{"formula": "PrCrTeO6", "sg": "P-31c, trigonal", "xc": "r²SCAN+rVV10", "volume [Å³/atom]": 13.1}
{"formula": "TbTiPH", "sg": "P4/nmm", "xc": "r²SCAN", "volume [Å³/atom]": 15.1}
{"formula": "Mn28Ni", "sg": "I-43m, cubic", "xc": "r²SCAN", "volume [Å³/atom]": 14.0}
{"formula": "Cu7GaAl4", "sg": "P-1, triclinic", "xc": "r²SCAN", "volume [Å³/atom]": 12.7}
{"formula": "Sb2(SeO3)3", "sg": "P21/c", "xc": "HSE06", "volume [Å³/atom]": 17.9}
{"formula": "YMgCu4", "sg": "F-43m, cubic", "xc": "r²SCAN", "volume [Å³/atom]": 15.3}
{"formula": "Mg26SnSe27", "sg": "Fm-3m, cubic", "xc": "r²SCANh", "volume [Å³/atom]": 20.7}
{"formula": "InAsTe3", "sg": "P21/c", "xc": "HSE06", "volume [Å³/atom]": 36.7}
{"formula": "wolframite NiWO4", "xc": "r²SCAN+rVV10", "volume [Å³/atom]": 10.5, "experiment": "volume = 10.65 Å³/atom (diffraction)"}
{"formula": "CuZr4Te8", "sg": "F-43m, cubic", "xc": "r²SCAN", "volume [Å³/atom]": 30.4}
{"formula": "K2TiTeO6", "sg": "R3, rhombohedral", "xc": "r²SCAN+rVV10", "volume [Å³/atom]": 14.5}
{"formula": "RuNbO4", "sg": "I41md", "xc": "r²SCAN+rVV10", "volume [Å³/atom]": 11.1}
{"formula": "ZrMoO4", "sg": "P2/c, monoclinic", "xc": "r²SCAN", "volume [Å³/atom]": 12.0}
{"formula": "Rb2NaScBr6", "sg": "Fm-3m, cubic", "xc": "r²SCAN+rVV10", "volume [Å³/atom]": 32.2}
{"formula": "YAg16Ga8Al7Te32", "sg": "I-4", "xc": "HSEsol", "volume [Å³/atom]": 30.1}
{"formula": "L10 FePd", "sg": "P4/mmm", "xc": "r²SCAN", "volume [Å³/atom]": 13.7}
{"formula": "HfPd", "sg": "Cmcm", "xc": "r²SCAN", "volume [Å³/atom]": 18.5}
{"formula": "Na16Pt7SnH16F64", "sg": "C2/m, monoclinic", "xc": "r²SCAN", "volume [Å³/atom]": 11.4}
{"formula": "wurtzite-derived Zn3WN4", "xc": "HSE06", "volume [Å³/atom]": 12.3}
{"formula": "Fe2Rh2Al", "sg": "R-3m, rhombohedral", "xc": "r²SCAN", "volume [Å³/atom]": 13.2}
{"formula": "Ni2MnIn", "sg": "Fm-3m", "xc": "r²SCAN", "volume [Å³/atom]": 13.7, "experiment": "volume = 13.96 Å³/atom (diffraction)"}
{"formula": "AlMoO3", "sg": "P21/m, monoclinic", "xc": "r²SCAN+U+rVV10", "volume [Å³/atom]": 11.8}
{"formula": "Ag2VO2(AsO4)", "sg": "P-1", "xc": "r²SCAN", "volume [Å³/atom]": 13.1}
{"formula": "monoclinic MgWO4", "xc": "r²SCAN+rVV10", "volume [Å³/atom]": 10.8, "experiment": "volume = 10.98 Å³/atom (diffraction)"}
{"formula": "Th4GeAs3", "sg": "Pm-3m, cubic", "xc": "r²SCAN+rVV10", "volume [Å³/atom]": 27.2}
{"formula": "KAu4Sn2", "sg": "I4/mcm, tetragonal", "xc": "r²SCAN", "volume [Å³/atom]": 23.7, "experiment": "KAu4Sn2 (I-4c2): volume = 22.86 Å³/atom (diffraction)"}
{"formula": "Ta8N13", "sg": "Pmm2", "case": "no spin", "xc": "r²SCAN", "volume [Å³/atom]": 13.0}
{"formula": "MnAl2", "sg": "I4/mmm, tetragonal", "case": "ISPIN = 1", "xc": "r²SCAN", "volume [Å³/atom]": 12.9}
{"formula": "Na3Zn2O4", "sg": "Pnnm", "xc": "r²SCAN+rVV10", "volume [Å³/atom]": 12.1}
{"formula": "SrCaMgP2", "sg": "Cmc21", "xc": "r²SCAN+rVV10", "volume [Å³/atom]": 24.6}
{"formula": "CuSn3Ge8Te12", "sg": "Cm, monoclinic", "xc": "r²SCAN+rVV10", "volume [Å³/atom]": 28.6}
{"formula": "MgAl6O10", "sg": "Cm, monoclinic", "xc": "r²SCAN", "volume [Å³/atom]": 9.3}